Computed values

| Compound | Space group | Case | Theory | Remark | Result | experiment |
|---|---|---|---|---|---|---|
| HfTa3SiC2 | Cmcm | - | r²SCAN | - | calculated band gap 0.0 eV | - |
| Sb₂Se₂Te | R3̄m, rhombohedral | +2% uniaxial strain along [0001] | rVV10 | - | calculated band gap 0.2 eV | - |
| AgCu₇ | P2/m, monoclinic | - | GFN1-xTB (tight binding) | - | V/N 15 Å3/atom | - |
| NbSTe | Cm, monoclinic | - | SOGGA | doubtful: the average over energy may be far from the value at the Fermi level itself, and can even change the other way | density of states within about 0.4 eV of the Fermi energy 0.725 states/eV per atom | - |
| Rh5Al3 | Cmmm | +0.5% biaxial strain in the (001) plane | GGA-PBEsol | - | V/N 13 Å3/atom | - |
| KTO | Pm3̄m, cubic | started as Pm-3m | HSE | - | V/N 13 Å3/atom | volume = 12.69 Å³/atom (298 K, diffraction) |
| C₄H₄N₂O₃ | P1̄, triclinic | - | r²SCAN+D4 | - | calculated band gap 2.9 eV | - |
| Pd₆AuAg | P4/mmm, tetragonal | on the lattice of Pd6AuCu | PET-MAD-S 1.6 (machine-learned potential) | - | arithmetic mean of the Voigt and Reuss shear moduli 50.29 GPa; E_Hill 138.5 GPa; C11 222.9 GPa; C12 167.8 GPa; C13 170.5 GPa; C33 222.6 GPa | - |
| A15 V₃Pd | Pm3̄n, cubic | - | LDA | - | V/N 13 Å3/atom | volume = 14.07 Å³/atom (diffraction) |
| Fe2RhCo2NiGa2 | P-4m2 | - | GGA-PBEsol | - | V/N 12 Å3/atom | - |
| Hf3Al5 | Pmmm | on the lattice of Hf3Ga5 | r²SCAN | - | nearest-neighbor distance averaged over all atoms 2.829 Å; avg. NN distance at the Al site (12 neighbors) 2.911 Å | - |
| DyLi₂Pb | Fm3̄m, cubic | on the lattice of DyPd2Pb | PBEsol+SOC | - | net magnetization 1.1 μB/atom | - |
| ordered Sn₀.₅Si₀.₅O₂ | P321, trigonal | - | MACE-MPA-0+D3(BJ) (machine-learned potential) | - | formation energy -2.2 eV atom⁻¹ | - |
| Mo₅Ge₃ | I4/mcm, tetragonal | -2.25% uniaxial strain along [110] | HSE | - | density of states within about 0.4 eV of the Fermi energy 0.502 states/eV per atom | - |
| MnFeGe | Pmmn, orthorhombic | at 4 GPa | rev-vdW-DF2+SOC | - | calculated band gap 0.0 eV | - |
| HfZr₂VN₄ | Cm, monoclinic | -0.75% uniaxial strain along [100] | r²SCAN | - | V/N 11 Å3/atom | - |
| ScSnIO₆ | P312, trigonal | - | GGA-PBEsol | doubtful: two programs disagree under PBEsol | calculated minimum vertical band gap 1.557 eV | - |
| ordered SnSe₀.₅Te₀.₅ | Cm, monoclinic | on the lattice of Pb2SeTe | HSE06+BSE | - | median photon energy hν for optical transitions 2.535 eV | - |
| AuAgBr₅ | C2/m, monoclinic | -1.6% biaxial strain in the (100) plane | r²SCAN+D3(BJ) | - | maximum distance from Au to its first-shell neighbors 2.450 Å; strain along the (100) plane normal 1.293 % | - |
| ordered Mg₀.₅Zn₀.₅Pt₃ | Fm3̄m, cubic | -2.4% biaxial strain in the (111) plane, other dimensions held | r²SCAN | - | nearest-neighbor distance averaged over all atoms 2.699 Å; shortest center-to-vertex distance in the Mg coordination polyhedron 2.699 Å; maximum distance from Mg to its first-shell neighbors 2.744 Å | - |
| RuAgF₆ | R3̄, rhombohedral | +1.2% uniaxial strain along [0001] | PBEsol0 | - | highest spin magnetic moment among all atomic sites 2.254 Bohr magnetons | - |
| BaNiCu₂ | R3̄m, rhombohedral | - | HSE | - | density of states within about 0.2 eV of the Fermi energy 0.400 states/eV per atom; average Fermi velocity 6.149 10⁵ m/s; arithmetic mean of the Voigt and Reuss shear moduli 19.51 GPa; E_Hill 52.24 GPa; C11 121.9 GPa; C12 48.04 GPa | - |
| In2GaSb3 | C2/m | Immm order | rev-vdW-DF2 | - | density of states within about 0.4 eV of the Fermi energy 0.586 states/eV per atom | - |
| Ir₃Te₂ | R32, rhombohedral | on the lattice of Pt3Te2 | LDA | - | density of states within about 0.2 eV of the Fermi energy 0.863 states/eV per atom | - |
| Ta4AuC2As | P-6m2 | -1.6% biaxial strain in the (0001) plane | TM | - | V/N 14 Å3/atom | - |
| BaLaFeO₄ | I4mm, tetragonal | - | GGA-PBEsol | - | net magnetization 0.5 μB/atom | - |
| Ag₄Zn₂Sn₂SOTe₆ | Cm, monoclinic | - | MACE-MPA-0 (machine-learned potential) | - | formation energy -0.3 eV atom⁻¹ | - |
| Sr₂Ti₂O₅ | Pmmm, orthorhombic | - | MACE-MPA-0 (machine-learned potential) | - | formation energy -3.1 eV atom⁻¹ | - |
| PdS₆Br₂ | P1̄, triclinic | - | HSE | - | calculated minimum vertical band gap 1.956 eV | - |
| CdHg₂Se₃ | F222, orthorhombic | - | r²SCAN | doubtful: the k-mesh, or the interpolation on it, may be too coarse | density of states within about 0.2 eV of the Fermi energy 0.266 states/eV per atom | - |
| Rh₂CuGe | Fm3̄m, cubic | - | PBEsol+SOC | - | formation energy -0.4 eV atom⁻¹ | - |
| Pt2Al3 | P-3m1 | -2.4% uniaxial strain along [0001] | PET-OMat-S (machine-learned potential) | - | strain energy per atom 6.973 meV/atom; uniaxial tensile stress (negative in compression) -5.905 GPa | - |